According to HSE06, Hf<sub>2</sub>ON<sub>2</sub> (P3m1, trigonal) has a theoretical least direct gap of 3.97 eV and a density of 11.54 g/cm³.

At the r2SCAN level, Si with 20% Ge, doped with 10^19.4 cm⁻³ Ga, grown at 650 °C (remark: an upper limit) shows a log10 of the compensating charge per cm³ of 12.

At the r2SCAN level, CsCu<sub>5</sub>Se<sub>3</sub> (Pmma, orthorhombic) shows a volume of 20.6 Å³ per atom. In experiments on it, the volume is 20.49 Å³/atom (300 K, diffraction).

At the r2SCAN+rVV10 level, the (11-20) face of YHTe (P-6m2, hexagonal) shows a surface energy of 1.01 J/m².

At the r2SCAN level, scheelite-type PbWO<sub>4</sub> shows a theoretical least direct gap of 3.79 eV. Experiment gives PbWO4 (I41/a) a band gap of 4.7 eV (thermoluminescence and photocurrent).

At the r2SCAN+rVV10 level, Ca<sub>4</sub>Bi<sub>2</sub>Te (I-42d, tetragonal) shows a volume of 31.1 Å³ per atom.

According to HSE06+D3, ZnIn2TeS3 (P2/m) has a theoretical band gap of 1.74 eV.

According to PBEsol, SrAl<sub>6</sub> (Cmmm, orthorhombic) has a density of 2.91 g/cm³ and a states at Fermi level of 0.45 per eV per atom.

At the r2SCAN+rVV10 level, CsHf<sub>3</sub>Bi<sub>2</sub>Sb<sub>3</sub> (P6<sub>3</sub>/mmc, hexagonal) shows a formation energy of -0.42 eV per atom.

At the r2SCAN level, the Si<sub>V</sub> defect in scheelite TmVO<sub>4</sub> shows a room-temperature width of the acceptor's emission band of 0.66 eV.

At the PET-MAD (on structures that it relaxed, not DFT) level, the (001) face of TaW<sub>3</sub>B<sub>4</sub> (Amm2, orthorhombic) shows a barrier to splitting gaseous H2O by a learned potential, which relaxed the structures of 0.13 eV and a barrier to splitting adsorbed H2O by a learned potential, which relaxed the structures of 0.94 eV.

According to r2SCAN, cubic GaN, doped with 10^16.5 cm⁻³ Mg, grown at 1150 °C with anion share 1 and 10^−1 bar of hydrogen, annealed at 800 °C (remark: hydrogen from H2 or its compound with the anion, whichever gives it the lower chemical potential) has a Fermi level at 300 K of 0.211 eV and an acceptor level of 0.127 eV.